Calculated properties

Co3RuSi4 in R3; GGA-PBE; cell volume per atom 11.6 Å³ per atom
ordered Hf0.5Zr0.5N in P3m1; PET-OMat-S (machine-learned potential); cell volume per atom 11.9 Å³ per atom
Li2FCl in P4/mmm; PBE+D3(BJ); cell volume per atom 12.7 Å³ per atom
2H-SiC, +1.5% biaxial strain in the (0001) plane; LAK; cell volume per atom 10.7 Å³ per atom; vs experimental value: unstrained SiC (P63mc): volume = 10.34 Å³/atom (diffraction)
AlTaN in P4/nmm; GGA-PBE; cell volume per atom 13.3 Å³ per atom
Ag2LiGe in Fm-3m; SCAN; cell volume per atom 15.8 Å³ per atom; vs experimental value: volume = 15.82 Å³/atom (diffraction)
Sn2PbCaO6 in Amm2, at 2 GPa; GGA-PBE; cell volume per atom 13.5 Å³ per atom
Zn2SrCO in P3m1; SevenNet-l3i5 (machine-learned potential); cell volume per atom 14.9 Å³ per atom
Ta2TiHfSi8 in Pm, -1.2% biaxial strain in the (001) plane; r²SCAN; cell volume per atom 14.8 Å³ per atom
CrNi3Tl2Se4 in P-4m2; GGA-PBE; cell volume per atom 21.7 Å³ per atom
ordered WSe1.5S0.5 in R3m; GFN1-xTB (tight binding) (remark: doubtful: it relaxed to a cell whose proportions differ from the given one's by over 8%); cell volume per atom 18.2 Å³ per atom
rock-salt HoAs, -1.5% biaxial strain in the (110) plane; GGA-PBEsol (remark: not the ground state); cell volume per atom 23.0 Å³ per atom; vs experimental value: unstrained HoAs (Fm-3m): volume = 24.02 Å³/atom (diffraction)